Calculated properties

Q: What does SevenNet-0+D3(BJ) (machine-learned potential) give for hexagonal gadolinium oxide (space group P3̄m1)?
A: The E_form is -3.6 eV atom⁻¹.
In experiments on Gd2O3 (Ia-3), the formation enthalpy is -1819.6 kJ/mol (298.15 K).

Task: estimate the LDA result for Mo2ZrTiO8 (space group C222) (remark: doubtful: it includes the strain energy of another functional's geometry).
Answer: E_form -2.8 eV atom⁻¹

Task: estimate the PBE+D4 result for In₄B₂AsP₅ (space group Cm) (remark: doubtful: it includes the strain energy of another functional's geometry).
Answer: E_form -0.1 eV atom⁻¹

Task: estimate the rSCAN result for Hf₂Zr₂NbC₃N₂ (space group Imm2) (remark: doubtful: it includes the strain energy of another functional's geometry).
Answer: E_form -1.4 eV atom⁻¹

Task: estimate the r2SCAN+D3(BJ) result for HfSn₃Se₂S₆ (space group C2/m).
Answer: E_form -0.8 eV atom⁻¹

Q: What does PET-MAD-S 1.6 (machine-learned potential) give for Li₂PtGa (space group F4̄3m)?
A: The E_form is -0.7 eV atom⁻¹.

Q: What does PBEsol give for Y3Sc2InN6 (space group Cm)?
A: The E_form is -1.6 eV atom⁻¹.

Task: estimate the vdW-DF2 result for GST124 (space group R3m) (remark: doubtful: it includes the strain energy of another functional's geometry).
Answer: E_form 0.0 eV atom⁻¹
Measurements on GeSb2Te4 (layered tetradymite-like, R-3m) find a formation enthalpy of -79.14 kJ/mol (298 K, silver-saturated, extrapolated from 455-505 K, EMF of galvanic cells).

Q: What does PBE+rVV10L give for Sn3CGe2 (space group P3m1) (remark: doubtful: it includes the strain energy of another functional's geometry)?
A: The E_form is 0.5 eV atom⁻¹.

Task: estimate the PBE result for Fe₂Co₃Ni₃ (space group Pmmm) (remark: doubtful: it includes the strain energy of another functional's geometry).
Answer: E_form 0.0 eV atom⁻¹

Q: What does PBE+D3(BJ) give for a freestanding sheet of Mg₄I₅Br₃ (space group Cm) (1 ML)?
A: The E_form is -1.4 eV atom⁻¹.

Task: estimate the MACE-MPA-0 (machine-learned potential) result for CdPdO2 (space group Pmna).
Answer: E_form -0.8 eV atom⁻¹

Task: estimate the AM05 result for GeTiO₄ (space group Pmmm).
Answer: E_form -2.4 eV atom⁻¹

Q: What does PBE give for MgGe2ZnO4 (space group Cmmm)?
A: The E_form is -1.2 eV atom⁻¹.

Task: estimate the PBE result for Y₃NbO₇ (space group Cmcm) (remark: doubtful: it includes the strain energy of another functional's geometry).
Answer: E_form -3.3 eV atom⁻¹

Task: estimate the PBE result for WMoGeSi₃ (space group P4mm) (remark: doubtful: it includes the strain energy of another functional's geometry).
Answer: E_form -0.3 eV atom⁻¹

Q: What does RPBE give for zinc-blende CdS (space group F-43m) (remark: doubtful: it includes the strain energy of another functional's geometry)?
A: The E_form is -0.6 eV atom⁻¹.
Measurements on it find a formation enthalpy of -148 kJ/mol (give or take 0.022, at 298 K, by oxide melt solution calorimetry).

Task: estimate the PBEsol result for Ge₂Bi₂S₅ (space group Cm).
Answer: E_form -0.3 eV atom⁻¹

Task: estimate the PET-OMat-S+D3(BJ) (machine-learned potential) result for In2GaAs3 (space group Cc).
Answer: E_form -0.2 eV atom⁻¹

Q: What does rev-vdW-DF2 give for Sn₄AsS₂Cl (space group Pm)?
A: The E_form is -0.5 eV atom⁻¹.

Q: What does PET-OMAD-S (machine-learned potential) give for zinc-blende copper(I) chloride (space group F4̄3m)?
A: The E_form is -0.4 eV atom⁻¹.
Experiment gives CuCl (F-43m) a formation enthalpy of -134.7 kJ/mol, or -0.698 eV/atom (zincblende, 298 K).

Q: What does PBEsol give for Mg₂Zn₃O₅ (space group Cm)?
A: The E_form is -2.0 eV atom⁻¹.

Task: estimate the PBE+rVV10L result for Ag₃Cu₃Sn₂ (space group Pm) (remark: doubtful: it includes the strain energy of another functional's geometry).
Answer: E_form 0.0 eV atom⁻¹

Task: estimate the PBE result for Ga₂Al₃P₄As (space group Cm) (remark: doubtful: it includes the strain energy of another functional's geometry).
Answer: E_form -0.5 eV atom⁻¹

Task: estimate the WC result for PtPdGeSi (space group Pmn2₁).
Answer: E_form -0.6 eV atom⁻¹

Q: What does PBE give for Be2YNbSi2 (space group P-3m1)?
A: The E_form is -0.6 eV atom⁻¹.

Q: What does revPBE give for TiNi2AuZn2 (space group P4mm)?
A: The E_form is -0.3 eV atom⁻¹.

Q: What does r2SCAN give for Al₂AsPO₈ (space group I4̄) (remark: doubtful: it includes the strain energy of another functional's geometry)?
A: The E_form is -2.6 eV atom⁻¹.

Task: estimate the PBE+D4 result for HInO₂ (space group Pmn2₁) (remark: doubtful: it includes the strain energy of another functional's geometry).
Answer: E_form -1.5 eV atom⁻¹

Q: What does PBEsol give for Ge5Si2C5 (space group Pm)?
A: The E_form is 0.5 eV atom⁻¹.

Q: What does rev-vdW-DF2 give for PdSeS (space group Pca2₁) (remark: doubtful: it includes the strain energy of another functional's geometry)?
A: The E_form is -0.3 eV atom⁻¹.

Task: estimate the LDA result for SrCaTi₂O₆ (space group Fm3̄m) (remark: doubtful: it includes the strain energy of another functional's geometry).
Answer: E_form -3.5 eV atom⁻¹